[PBE+D3(BJ)] monoclinic ordered InSe0.75S0.25 [Cm, monoclinic], -3% (100) biaxial strain: cell volume per atom = 27.5 A^3/atom
[GFN1-xTB (tight binding)] CuPt-ordered GaP0.5As0.5: cell volume per atom = 23.2 A^3/atom
[MACE-MPA-0 (machine-learned potential)] rhombohedral ordered In0.75Ga0.25P [R3m, rhombohedral]: cell volume per atom = 25.3 A^3/atom
[DFT (LDA)] orthorhombic intermetallic Ag7Cd [Cmmm, orthorhombic], -1% (010) biaxial strain: cell volume per atom = 16.4 A^3/atom
[RPBE] cubic mercury silver oxide (HgAgO) [F-43m, cubic]: cell volume per atom = 18.1 A^3/atom
[PET-MAD-S 1.6+D3(BJ) (machine-learned potential)] orthorhombic Mg5Hg2SeTe6 [Imm2, orthorhombic]: cell volume per atom = 32.4 A^3/atom
[DFT-PBE] hexagonal TiAs (titanium monoarsenide) [P6_3/mmc, hexagonal], uniaxial [1-100] strain of -1%: cell volume per atom = 17.4 A^3/atom
[DFT-PBE] cubic intermetallic TiMoCr2 [Fm-3m, cubic]: cell volume per atom = 13.7 A^3/atom
[PET-OMat-S (machine-learned potential)] monoclinic ordered Sn0.75Ge0.25O2 [C2/m, monoclinic], +1.5% (010) biaxial strain: cell volume per atom = 12.1 A^3/atom
[MEAM (force field)] tetragonal intermetallic MnFeNi2 [P4/mmm, tetragonal], -3% (001) biaxial strain: cell volume per atom = 11.3 A^3/atom
[PET-OMat-S (machine-learned potential)] trigonal Cd2AsCl [P3m1, trigonal], +1% (0001) biaxial strain: cell volume per atom = 31.5 A^3/atom
[DFT-PBE] monoclinic hafnium titanium niobium nitride (Hf2TiNbN4) [P2/m, monoclinic]: cell volume per atom = 11.0 A^3/atom
[MACE-MPA-0 (machine-learned potential)] trigonal sodium iron oxide (NaFe2O3) [P-3m1, trigonal] (remark: not the ground state): cell volume per atom = 11.2 A^3/atom [experimental value: volume 10.42 Å³/atom (diffraction)]
[DFT (LDA)] rhombohedral ordered LiTa0.5Nb0.5O3 [R3, rhombohedral], external pressure of 6 GPa: cell volume per atom = 9.8 A^3/atom
[DFT-PBE] CuAu-ordered Ga0.5Al0.5As: cell volume per atom = 23.6 A^3/atom
[PET-MAD-S 1.6 (machine-learned potential)] tetragonal ordered BaZr0.5Ti0.5O3 [P4mm, tetragonal], +1.5% (001) biaxial strain: cell volume per atom = 14.2 A^3/atom
[DFT (r2SCAN)] orthorhombic ordered Na0.5Li0.5SbSe2 [Pmm2, orthorhombic], uniaxial [001] strain of +1%: cell volume per atom = 25.0 A^3/atom
[r2SCAN+D3(BJ)] monoclinic hafnium platinum sulfide (HfPtS4) [P2/m, monoclinic]: cell volume per atom = 20.5 A^3/atom
[CHGNet 0.3.0 (machine-learned potential)] alpha-rhombohedral elemental boron, uniaxial [1-100] strain of -0.75%: cell volume per atom = 7.3 A^3/atom [experimental value: unstrained B (R-3m): volume 7.32 Å³/atom (diffraction)]
[rev-vdW-DF2] trigonal Ga3N2Sb [P3m1, trigonal], +2.25% (0001) biaxial strain: cell volume per atom = 17.3 A^3/atom
[DFT (r2SCAN)] hexagonal tripotassium bismuthide [P6_3/mmc, hexagonal]: cell volume per atom = 45.2 A^3/atom [experimental value: volume 45.17 Å³/atom (diffraction)]
[SevenNet-l3i5 (machine-learned potential)] orthorhombic tin lead zirconium oxide (SnPbZr2O6) [Pmm2, orthorhombic], uniaxial [010] strain of -0.75%: cell volume per atom = 15.1 A^3/atom
[DFT (r2SCAN)] trigonal intermetallic Zr2AgCu3 [P3m1, trigonal]: cell volume per atom = 16.6 A^3/atom
[WC] trigonal intermetallic Pt2Al3 [P-3m1, trigonal]: cell volume per atom = 16.2 A^3/atom
[rev-vdW-DF2] monoclinic MnPS3 (manganese thiophosphate) [C2/m, monoclinic], +1% (001) biaxial strain: cell volume per atom = 20.2 A^3/atom
[DFT-PBEsol] Sr2TiZrO6 [P4/mmm], at 1.5 GPa: cell volume per atom = 12.9 A^3/atom
[DFT (LDA)] tetragonal titanium chromium nitride (TiCrN2) [P4/mmm, tetragonal], -1.2% (110) biaxial strain: cell volume per atom = 8.6 A^3/atom
[PET-MAD-S 1.6 (machine-learned potential)] cubic copper zinc arsenide (CuZnAs) [F-43m, cubic], -2% (001) biaxial strain: cell volume per atom = 16.4 A^3/atom
[DFT-PBE] rhombohedral intermetallic AuAgZn6 [R-3m, rhombohedral], external pressure of 7.5 GPa: cell volume per atom = 14.5 A^3/atom
[DFT-PBE] orthorhombic lanthanum lutetium aluminum oxide (La2LuAl3O9) [Cmmm, orthorhombic]: cell volume per atom = 10.7 A^3/atom
[DFT-PBE] R8 elemental silicon [R-3, rhombohedral]: cell volume per atom = 18.2 A^3/atom [experimental value: Si (Fd-3m): volume 20.02 Å³/atom (298 K, diffraction)]
[MACE-MPA-0 (machine-learned potential)] WTaO4 [Pmn21], at 12 GPa: cell volume per atom = 11.8 A^3/atom